Computed values

At the PBEsol level, Al2In3P2As3 (R3m) (-1% isotropic strain within the (0001) plane) shows an energy relative to the unstrained cell of 2.176 meV/atom and a mean in-plane stress, positive in tension of -1.419 GPa.
According to HSE06, Co7Ir (Fm-3m) has a net moment of 1.9 μB per atom.
According to SevenNet-l3i5+D3(BJ) (machine-learned potential), ThMgBr6 (P-31m) has an elastic constant C11 of 15.63 GPa, an elastic constant C12 of 4.78 GPa, an elastic constant C13 of 1.42 GPa, an elastic constant C33 of 57.12 GPa, an elastic constant C44 of 0.32 GPa and a highest zone-centre vibration of the computed cell of 276.4 cm⁻¹.
According to PET-OMAD-S (machine-learned potential), Pd2La2GeAs (P-6m2) has a volume of 22 Å³ per atom.
At the HSE06 level, Al6AsP3Sb2 (P1) shows a theoretical band gap of 1.4 eV.
At the HSE12s level, Cu3Au-type SnPt3 shows a volume of 16 Å³ per atom. Measurements on SnPt3 (Pm-3m) find a volume of 16.00 Å³/atom (diffraction).
According to SCAN+rVV10, Al2STeSe (Cc) has an energy of mixing from Al2SSe2 and Al2STe2 in the Imm2 structure of 10.38 meV/atom.
At the r²SCAN level, AgTl2AsS2 (I-4m2) (at 1 GPa) shows a lowest optical phonon at the zone centre (negative if imaginary) of 21.50 cm⁻¹.
According to PBEsol, AlGa3Sb4 (Pmm2) has an energy of formation of -0.1 eV per atom.
According to LDA, Rh3Co2Ta3 (Cmmm) (remark: doubtful: it includes the strain energy of another functional's geometry) has an energy of formation of -0.4 eV per atom.
According to TASK, CuNa2RbO2 (I4mm) has a mean electron mass of 0.76 electron masses.
At the rVV10 level, Ta3V3Se4 (Amm2) shows a density of states within about 0.4 eV of the Fermi level of 0.857 states/eV per atom, a shear modulus (Hill average) of 36.09 GPa, a Young's modulus (Hill average) of 92.81 GPa, an energy of mixing from Ta3Se2 and V3Se2 in the I4/mmm structure of 19.94 meV/atom and a Poisson's ratio (Hill average) of 0.286.